Calculated properties

* CaYB4 (P6/mmm): BEEF-vdW V/N 12.2 Å³ per atom
* TbTlSe2 (R-3m): r2SCAN V/N 29.4 Å³ per atom
* InAlBP3 (Cm): r2SCAN V/N 18.7 Å³ per atom
* VMnGa (I4mm), -1.5% uniaxial strain along [001]: PET-OMat-S (machine-learned potential) V/N 12.8 Å³ per atom
* AlAsSiS (P3m1): PBEsol+D3(BJ) V/N 21.1 Å³ per atom
* W2TiC3 (I4/mmm): r2SCAN V/N 10.3 Å³ per atom
* L12 CrPt3, biaxial ε_∥ = +1.5%, (001) plane: BEEF-vdW V/N 15.5 Å³ per atom; vs observed: unstrained CrPt3 (Pm-3m): volume 14.52 Å³/atom (diffraction)
* Sn2PtSSe5 (P3m1), under 2 GPa: rVV10 V/N 23.4 Å³ per atom
* KAg2AlF6 (Fm-3m): PET-MAD-S 1.6 (machine-learned potential) V/N 14.7 Å³ per atom
* Zr2WN3 (Immm): MACE-MPA-0 (machine-learned potential) V/N 11.5 Å³ per atom
* CoNi2Cu (P4/mmm): PBEsol V/N 10.6 Å³ per atom
* NbWSe2Te2 (P3m1): SCAN+rVV10 V/N 23.7 Å³ per atom
* Pb6SeSTe4 (C2/m): r2SCAN V/N 32.4 Å³ per atom
* BiSBr (P21/m): vdW-DF-C09 V/N 29.4 Å³ per atom; vs observed: BiSBr (Pnma): volume 26.00 Å³/atom (diffraction)
* Ca2InGaN2 (P4mm), under 9 GPa: PET-OMat-S (machine-learned potential) V/N 15.8 Å³ per atom
* NiAs-type BaO (P63/mmc): LDA V/N 19.5 Å³ per atom
* PbCl2 (P21/m), biaxial ε_∥ = +1%, (100) plane: SevenNet-l3i5 (machine-learned potential) V/N 31.1 Å³ per atom; vs observed: unstrained PbCl2 (Pnma): volume 25.91 Å³/atom (diffraction)
* Mg2TeO5 (Cmcm): SevenNet-0 (machine-learned potential) V/N 12.6 Å³ per atom
* CaGeF6 (R-3): SevenNet-0 (machine-learned potential) V/N 15.6 Å³ per atom
* SnSi3CGe3 (R3m): r2SCAN V/N 19.9 Å³ per atom
* Ag4Cd2Si2SeS7 (Pm): PET-OMat-S (machine-learned potential) V/N 23.2 Å³ per atom
* Cd2PAt (I-42d): r2SCAN-L V/N 33.6 Å³ per atom
* In2BAl2N5 (R3m): MACE-MPA-0 (machine-learned potential) V/N 11.7 Å³ per atom
* beta-cristobalite SiO2 (I-42d), under uniaxial strain of -1% in the [110] direction: optB88-vdW V/N 13.4 Å³ per atom; vs observed: unstrained SiO2 (P3221): volume 12.58 Å³/atom (298 K, diffraction)
* Sc2AsTe (P63/mmc), -3% biaxial strain in the (0001) plane: PET-OMat-S (machine-learned potential) V/N 22.2 Å³ per atom
* W3Ti (Pm-3n): EAM (force field) V/N 16.6 Å³ per atom
* In2GaNSb2 (P3m1), biaxial ε_∥ = -1.5%, (11-20) plane: PET-OMat-S (machine-learned potential) V/N 26.5 Å³ per atom
* La2ScGe2 (Immm): r2SCAN+SOC V/N 26.5 Å³ per atom
* Mg2GeSiN4 (I-4): LDA V/N 10.9 Å³ per atom
* Ba2SeTe (R-3m): r2SCAN V/N 40.2 Å³ per atom
* LaTiN2 (P4/mmm): r2SCAN V/N 14.5 Å³ per atom
* Ta2Si3C4Ge (I-4m2): HSE06 V/N 13.6 Å³ per atom